Simulation summary

[r2SCAN+rVV10] BN (space group P-6m2): volume = 9 Å³/atom [measured: BN (F-43m): volume = 5.91 Å³/atom (diffraction)]
[GGA-PBEsol] Li₂Sr₂CTe (space group Pmn2₁): lattice constant a = 4.101 Å, lattice constant b = 7.497 Å, lattice constant c = 8.483 Å
[AM05] ScAl₂N₃ (space group P6₃mc), Hg replacing Sc, 1 in every 6 substituted: calculated widest gap near the Fermi level = 2.664 eV, calculated gap between filled and empty levels = 0.000 eV
[GGA-PBEsol] CaFCl (space group P6₃/mmc), La replacing Ca, 1 in every 8 substituted (remark: doubtful: it includes the strain energy of another functional's geometry): substitution energy = 1.6 eV
[GGA-PBE] Ti₂IrCo₂Al (space group Amm2), (010) facet, 7.5 Å thick film (remark: doubtful: it includes the strain energy of another functional's geometry): surface energy = 2.2 J/m2
[HSE06@PBE] Ga2TeSe (space group R3m), sheet, 4 layers: calculated smallest direct gap = 0.882 eV [measured: GaTe0.5Se0.5 (alloy, monoclinic, C2/m): band gap = 1.8 eV (nanostructure, photoluminescence)]
[GGA-PBE] NbWMoSi₆ (space group Imm2), neutral N in an interstitial position, cell size N_atoms = 27: density of states within about 0.4 eV of the Fermi level = 0.222 states/eV per atom
[GGA-PBE] NiCu2 (space group Fm-3m): volume = 14 Å³/atom
[GW (G0W0@PBE)] thortveitite-type Y₂Si₂O₇: calculated band gap = 7.0 eV
[PBE+D3] monoclinic InSe (remark: doubtful): electron effective mass = 0.21 m_e [measured: InSe (phase not stated): electron mass = 0.143 m_e]
[MACE-MPA-0 (machine-learned potential)] γ-FeSi₂: volume = 13 Å³/atom [measured: FeSi2 (P4/mmm): volume = 12.88 Å³/atom (diffraction)]
[LAK] Rh₂S₃ (space group R-3c) (remark: doubtful: it includes the strain energy of another functional's geometry): formation energy = -0.7 eV/atom [measured: Rh2S3 (orthorhombic, Pbcn): formation enthalpy = -243 kJ/mol (298 K)]
[HSE06@PBE] ordered GaSe₀.₅S₀.₅ (space group C2/m), atomically thin sheet, layer count 1: calculated band gap = 3.1 eV
[HSE] Hf₂TiSiO₈ (space group I-4m2): calculated band gap = 5.6 eV
[PET-OMat-S (machine-learned potential)] AuFeCr₂Te₆ (space group R3), neutral Cr vacancy defect (7-fold site), 30-atom supercell, referenced to the pure elements (remark: doubtful: it includes the strain energy of another functional's geometry): formation energy = 0.8 eV
[r²SCAN] D019 Mg₀.₂₅Cd₀.₇₅, (0001) facet, 12.6 Å thick film (remark: doubtful): density of states within about 0.2 eV of the Fermi level = 0.240 states/eV per atom
[GGA-PBE] ordered AsSbS₁.₅Te₁.₅ (space group C2/m): lattice constant a = 20.36 Å, lattice constant b = 4.027 Å, lattice constant c = 7.044 Å, density = 5.058 g/cm³, mean distance to the nearest neighbour = 2.657 Å, β of the conventional cell = 97.30 °
[GGA-PBEsol] Al, (110) surface slab, t ≈ 10 Å, outermost Al atoms replaced with Ni: density of states within about 0.2 eV of the Fermi level = 0.497 states/eV per atom
[GGA-PBE] PtHg₄ (space group Im-3m), neutral H in an interstitial position, cell size N_atoms = 25: largest shift of a host atom = 0.234 Å
[GGA-PBEsol] ordered Mg₀.₅Cd₀.₅Se (space group P3m1), (11-20) facet, 6.4 Å thick film: surface energy = 0.4 J/m2
[MACE-MPA-0 (machine-learned potential)] HfSn₃O₈ (space group P3m1): formation energy = -1.9 eV/atom
[GGA-PBEsol] NbS₂ (space group P4₂/mnm): lattice constant a = 6.000 Å, lattice constant c = 3.290 Å, density = 4.403 g/cm³, mean distance to the nearest neighbour = 2.410 Å, shortest distance between two atoms = 2.410 Å [measured: NbS2 (rhombohedral, R3m): density = 4.4 g/cm³ (298 K)]
[rVV10] ScGe2SbTe5 (space group P3m1), neutral Sb vacancy, 36-atom cell (remark: doubtful): net spin moment of the cell = 0.488 μB, largest spin moment on one atom = 0.038 μB
[PET-OMat-S (machine-learned potential)] VMoCo2Ni2 (space group C2): transverse speed of sound in a polycrystal = 3.016 km/s, elastic Debye temperature = 442.9 K